According to HSE06 hybrid DFT, Lu2 N1 (space group R3̄m) (cell parameters taken from Sc₂N) (remark: without LO-TO splitting) has a highest optical phonon frequency at Γ of 508 cm^-1.

At the r2SCAN meta-GGA level, As2 Ba1 Sb1 (space group C2/m) shows a speed of sound (shear waves, polycrystal) of 1.792 km/s and a Debye temperature (elastic) of 189.2 K.

According to r2SCAN meta-GGA, La1 Ni1 O3 (space group Imma) has a maximum distance from Ni to its first-shell neighbors of 1.926 Å.

At the HSE06 hybrid DFT level, Co1 Ge1 Ni1 Zn1 (space group I4̄m2) shows a mean atomic volume of 11.6 Å3/atom.

According to r2SCAN meta-GGA, Ag2 Ca4 Co1 Cu1 N2 (space group I4/mmm) (cell parameters taken from Sr₄CoCuAg₂N₂) has a near-Fermi-level density of states (DOS, window half-width ≈ 0.2 eV) of 0.445 states/eV per atom, a spin polarization around the Fermi energy of -24.73 % and a largest local magnetic moment (spin contribution) of 1.671 Bohr magnetons.

According to HISS, Mn1 Ta2 (space group I4/mcm) has a net spin moment of 0.58 μB per atom.

At the DFT-LDA level, Heusler MnCo₂Sn ((001)-plane biaxial strain: +3%) shows a mean atomic volume of 12.8 Å3/atom. In the lab, unstrained MnCo2Sn (Fm-3m) shows a volume of 13.57 Å³/atom (diffraction).

At the GGA-PBEsol level, Fe1 Ni9 Sn2 (space group Immm) shows a mean nearest-neighbour (NN) distance of iron for a coordination number of 12 of 2.487 Å.

According to PBEsol+DMFT, C1 Hf1 Mo1 N2 Zr1 (space group Cmcm) (16 GPa) has a calculated energy gap of 0.00 eV.

According to HSE06 hybrid DFT, Ga4AlPN3Sb (space group Cm) (remark: doubtful: the cell and its end members may not have kept one structure) has a ΔH_mix relative to Ga₄AlP₄Sb (Imm2) and Ga₄AlN₄Sb (Imm2) of 99.09 meV/atom.

According to HSE06+D3(BJ), InTe (space group R-3m) has a calculated smallest direct gap of 0.921 eV. In experiments on InTe (I4/mcm), the band gap is 0.22 eV (polycrystal, optical absorption).

At the r2SCAN meta-GGA level, Ni1 Y1 (space group Pm3̄m) (remark: doubtful: two programs disagree under PBEsol) shows an electron-phonon coupling constant λ of 0.296.

According to HSE06 hybrid DFT, Ba1 Mg2 O3 (space group P3̄m1) has a calculated energy gap of 2.56 eV.

According to DFT-LDA, C5 Pb1 Si4 (space group I4̄) has an average electron effective mass of 0.35 m_0.

According to GGA-PBEsol, Hf2 Mo1 (space group Cmcm) has a mean atomic volume of 19.1 Å3/atom.

According to HSEsol, L12 Pt₃Ag has a lowest Γ-point phonon frequency excluding acoustic modes (imaginary reported as negative) of 130.7 cm^-1.